- Ge1 Li2 O3 [Cmc21, No. 36]: r2SCAN0 calculated least direct gap 7.07 eV, density 3.59 g/cm³, energy above competing phases 8 meV/atom [experimental value: optical gap = 6.0 eV, density = 3.53 g/cm³ (orthorhombic)]
- Fe3 Ga1 N4 [I-42m, No. 121]: r²SCAN energy of formation -0.22 eV per atom
- VO2(M1): HSE volume 9.9 Å³ per atom [experimental value: volume = 9.79 Å³/atom (diffraction)]
- B1 C8 N1 [Pc, No. 7]: r2SCAN+rVV10 calculated least direct gap 0.16 eV
- Cs1 O4 Rh1 Ti1 [Pmmn, No. 59]: r2SCAN+rVV10 shear modulus 30 GPa, Young's modulus 81 GPa
- calcite-type GaBO3 [R-3c]: r2SCAN+rVV10 shear modulus 120 GPa, Young's modulus 304 GPa
- Co2 Li1 Mn3 O8 [Cm, No. 8]: r²SCAN largest atomic moment 3.24 μB, magnetisation 0.00 T, lead of parallel spins over the best other order -69 meV per magnetic atom
- Ba2 Cl6 Cr1 [P-1, No. 2]: r2SCAN+rVV10 energy of formation -2.44 eV per atom
- PbBiFeTiO6 [Imm2]: r2SCAN+U energy of formation -2.03 eV per atom
- NaScF4 [I41/amd]: r²SCAN volume 11.4 Å³ per atom [experimental value: NaScF4 (P31): volume = 12.50 Å³/atom (293 K, diffraction)]
- Cu2SiTe3 [Imm2]: r²SCAN volume 26.0 Å³ per atom
- Br6 Mn1 Ru1 [P-31m, No. 162]: r2SCAN+U density 4.27 g/cm³
- Cu2 F9 Fe1 [P-3m1, No. 164]: r2SCAN+U calculated least direct gap 1.59 eV
- B2 O1 Sc1 Ta2 [Cmmm, No. 65]: GGA-PBE bulk modulus 230 GPa
- Cs2 F5 Hg1 Rb1 [Pmm2, No. 25]: GGA-PBEsol density 5.17 g/cm³
- Al1 N4 Nb1 Zn2 [I-4, No. 82]: r2SCANh energy of formation -0.88 eV per atom